Computed values

When the sodium vanadium oxide NaV8O13 (P1, triclinic) is calculated with PBE+U, the lattice constant a is 6.528 Å, the unit cell dimension b is 6.559 Å and the lattice constant c is 6.562 Å.

When As2S2Te (I41md, tetragonal) is calculated with PET-OMat-S (machine-learned potential), the frequency of the lowest Γ-point optical mode (negative values denote imaginary frequencies) is -126.8 cm^-1.

We ran r2SCAN+D3(BJ) on the cadmium mercury telluride CdHgTe2 (P3m1, trigonal) and found that its calculated direct gap Eg,dir is 0.264 eV.

When AlP2N3 (C2/m, monoclinic) is calculated with vdW-DF-C09, the calculated E_gap is 0.0 eV.

We ran MS2 on the gallium yttrium nitride GaY2N3 (P3m1, trigonal) and found that its calculated direct gap Eg,dir is 1.444 eV.

We ran DFT-PBE on the Ni-Pt compound NiPt (R-3m, rhombohedral) and found that its density of states within about 0.2 eV of the Fermi energy is 1.471 states/eV per atom, its mean carrier speed at the Fermi energy is 3.256 10⁵ m/s, its spin polarization near the Fermi level is -66.07 % and its max. atomic spin moment ms is 0.778 Bohr magnetons. Measurements on Ni0.5Pt0.5 (alloy, Fm-3m) find an ordered moment of 0.28 μB (for Ni, magnetic diffuse neutron scattering).

We ran PET-OMAD-S (machine-learned potential) on vacancy-ordered double perovskite rubidium hexachlorostannate (Fm-3m, cubic) and found that its atomic volume is 29 Å³ per atom. Experimentally, it has a volume of 28.94 Å³/atom (diffraction).

When the lithium aluminum tantalum oxide Li4AlTaO6 (Amm2, orthorhombic) (+3% (100) biaxial strain) is calculated with DFT-PBEsol, the mh* (harmonic average over directions) is 2.117 m0, the strain-induced change in total energy is 6.270 meV per atom and the mean in-plane stress σ∥ (positive = tensile) is 3.364 GPa.

When Ag2AsO3F (C2/c, monoclinic) (-1.5% uniaxial deformation along [100]) is calculated with DFT-PBEsol, the strain-induced change in total energy is 0.349 meV per atom and the uniaxial stress σ (positive in tension) is -0.371 GPa.

When monoclinic indium monoselenide (C2/m, monoclinic) ((001) plane strained biaxially by +3.6%, remaining dimensions unchanged) is calculated with PBE+D3(BJ), the frequency of the lowest Γ-point optical mode (negative values denote imaginary frequencies) is 52.04 cm^-1.

We ran rVV10 on SnHgSeTe (Pm, monoclinic) (-0.8% (100) biaxial strain) and found that its atomic volume is 29 Å³ per atom.

We ran DFT-PBE on lithium indium oxide (P4/mmm, tetragonal) (remark: without LO-TO splitting) and found that its highest Γ-point phonon frequency is 629 cm^-1.

We ran DFT (r2SCAN) on calcium carbonate (Pnma, orthorhombic) (+1.6% (001) biaxial strain) and found that its lattice constant a is 6.707 Å, its unit cell dimension b is 8.653 Å, its lattice constant c is 4.331 Å, its D_calc is 2.645 g/cm^3, its ⟨dNN⟩ is 1.507 Å and its shortest C nearest-neighbour distance is 1.283 Å. In the lab, CaCO3 (Pnma) shows a = 5.742, b = 4.961, c = 7.97 Å (diffraction, on the paper's own axes). In the lab, unstrained CaCO3 (aragonite, Pnma) shows a density of 2.95 g/cm³ (from specific gravity).

When SnGeSi2O8 (Pm, monoclinic) (-0.75% (001) biaxial strain) is calculated with SevenNet-l3i5+D3(BJ) (machine-learned potential), the strain-induced change in total energy is 1.228 meV per atom and the mean in-plane stress σ∥ (positive = tensile) is -2.823 GPa.

When Na2In2O3Se (Imm2, orthorhombic) is calculated with MACE-MPA-0 (machine-learned potential), the Voigt–Reuss–Hill shear modulus is 19.33 GPa, the VRH-averaged elastic modulus E is 51.69 GPa, the Poisson's ratio νH in the Hill approximation is 0.337, the isotropic aggregate VP is 4.023 km s⁻¹, the speed of sound (shear waves, polycrystal) is 1.995 km s⁻¹ and the elastic Debye temperature θD is 258.2 K.

We ran DFT-PBE on the potassium yttrium sulfide KYS2 (R-3m, rhombohedral) (+3% uniaxial deformation along [1-100]) and found that its strain-induced change in total energy is 5.418 meV per atom and its uniaxial stress σ (positive in tension) is 2.260 GPa.

We ran DFT (r2SCAN) on NaTiSSe (Pmm2, orthorhombic) and found that its net spin moment is 0.2 μB per atom.

When the titanium niobium nitride TiNbN2 (I41/amd, tetragonal) is calculated with DFT (r2SCAN), the density of states within about 0.2 eV of the Fermi energy is 0.442 states/eV per atom.

When a freestanding sheet of MnSb2Se2Te2 is calculated with WC, the valence band maximum below the vacuum level is 4.8 eV.

When the lanthanum scandium gallium nitride LaScGaN3 (I4mm, tetragonal) is calculated with PET-OMAD-S (machine-learned potential), the formation energy from the elements is -1.0 eV per atom.

When a freestanding sheet of titanium tin sulfide TiSnS4 (at the lattice parameters of ZrSnS4) is calculated with MACE-MPA-0 (machine-learned potential) (remark: without LO-TO splitting), the highest Γ-point phonon frequency is 281 cm^-1.

We ran DFT-PBEsol on the barium lanthanum silver sulfide Ba2LaAg5S6 (C2/m, monoclinic) and found that its conduction-band effective mass is 0.54 m0.

We ran DFT-PBEsol on calcite-type gallium borate (R-3c, rhombohedral) (+3% (10-10) biaxial strain) and found that its conduction-band effective mass is 0.53 m0.

We ran PET-OMAD-S (machine-learned potential) on anti-NiAs-type niobium nitride and found that its atomic volume is 11 Å³ per atom. Experimentally, it has a volume of 10.55 Å³/atom (diffraction).

When In7P4As3 (R3m, rhombohedral) is calculated with GFN1-xTB (tight binding), the atomic volume is 27 Å³ per atom.

When Al2PAs (P3m1, trigonal) is calculated with DFT-PBE, the Voigt–Reuss–Hill shear modulus is 42.00 GPa, the VRH-averaged elastic modulus E is 106.1 GPa, the C11 is 136.4 GPa, the C12 is 50.29 GPa and the C13 is 35.74 GPa.

We ran MACE-MPA-0 (machine-learned potential) on the aluminum niobium carbide AlNbC2 (P-6m2, hexagonal) (remark: without LO-TO splitting) and found that its highest Γ-point phonon frequency is 607 cm^-1.

We ran DFT (r2SCAN) on manganese phosphide (Pnma, orthorhombic) and found that its calculated E_gap is 0.0 eV. As measured, MnP (Pnma) has a band gap of 0 eV (a metal, no gap).

When the ruthenium cobalt nickel silicide Ru2CoNiSi8 (C2/m, monoclinic) (+2% (001) biaxial strain) is calculated with MACE-MPA-0 (machine-learned potential), the atomic volume is 14 Å³ per atom.

When alpha-tin is calculated with DFT-PBE, the atomic volume is 37 Å³ per atom. Experimentally, it has a volume of 34.19 Å³/atom (diffraction).

When CoPd3Ni2Si3 (I-4m2) is calculated with AM05, the density of states within about 0.2 eV of the Fermi energy is 0.670 states/eV per atom.

When the titanium selenide Ti5Se4 (I4/m, tetragonal) is calculated with DFT (r2SCAN), the lattice constant a is 9.680 Å, the lattice constant c is 3.496 Å, the D_calc is 5.628 g/cm^3, the ⟨dNN⟩ is 2.600 Å, the shortest Ti nearest-neighbour distance is 2.589 Å and the longest Ti bond length in the first coordination shell is 2.847 Å.